At the PET-OMAD-S (machine-learned potential) level, dinickel germanide (P6₃/mmc) shows a mean atomic volume of 11.4 Å³/atom.
At the DFT (LDA) level, CuAu-ordered GaInP₂ shows a mean atomic volume of 22.2 Å³/atom.
According to DFT-PBEsol, Pb₂STe (R-3m) (+0.5% (11-20) biaxial strain) has a mean atomic volume of 29.4 Å³/atom.
According to PET-OMat-S (machine-learned potential), indium monoantimonide (P6₃/mmc) has a mean atomic volume of 29.6 Å³/atom. In experiments on InSb (F-43m), the volume is 33.98 Å³/atom (diffraction).
At the DFT-PBE level, TlI-type silver monochloride shows a mean atomic volume of 21.3 Å³/atom. In the lab, AgCl (Fm-3m) shows a volume of 21.33 Å³/atom (diffraction).
At the PET-OMAD-S (machine-learned potential) level, CuAu-ordered AlAs₂Ga (P-4m2) shows a mean atomic volume of 22.8 Å³/atom.
At the GFN1-xTB (tight binding) level, anti-rutile dititanium nitride (-1% (001) biaxial strain) shows a mean atomic volume of 12.2 Å³/atom. Experiment gives unstrained Ti2N (P42/mnm) a volume of 12.37 Å³/atom (diffraction).
According to DFT-r2SCAN, MgRuSn4 (I4/mcm) has a mean atomic volume of 21.7 Å³/atom. In the lab, it shows a volume of 21.21 Å³/atom (diffraction).
According to SCAN, α-germanium(II) telluride has a mean atomic volume of 26.4 Å³/atom. In experiments on GeTe (Fm-3m), the volume is 26.81 Å³/atom (diffraction).
At the GFN1-xTB (tight binding) level, GeSi₅ (I-4m2) (-1% (110) biaxial strain) shows a mean atomic volume of 22.1 Å³/atom.
According to DFT-PBEsol, In₅Sc₃N₈ (indium scandium nitride) (Cmm2) (-1.5% (010) biaxial strain) has a mean atomic volume of 14.8 Å³/atom.
According to PET-OMat-S (machine-learned potential), the Sr-Be-Ti-Pb compound SrBeTiPb₂ (P4/nmm) (-0.75% (001) biaxial strain) has a mean atomic volume of 24.7 Å³/atom.
At the DFT-PBEsol level, Zr₃HfO₈ (zirconium hafnium oxide) (Pmm2) (+3% strain applied along the [001] axis) shows a mean atomic volume of 11.3 Å³/atom.
According to PET-OMat-S (machine-learned potential), CdHg (P-6m2) has a mean atomic volume of 24.8 Å³/atom.
At the SevenNet-0 (machine-learned potential) level, the Ti-Ta-Nb-Co compound TiTaNbCo₉ (Amm2) (+1% strain applied along the [100] axis) shows a mean atomic volume of 12.0 Å³/atom.
At the MACE-MPA-0 (machine-learned potential) level, cobalt metal (Fmmm) (remark: not the ground state; doubtful: it relaxed to a cell whose proportions differ from the given one's by over 8%) shows a mean atomic volume of 11.1 Å³/atom. As measured, Co (Fm-3m) has a volume of 11.17 Å³/atom (diffraction).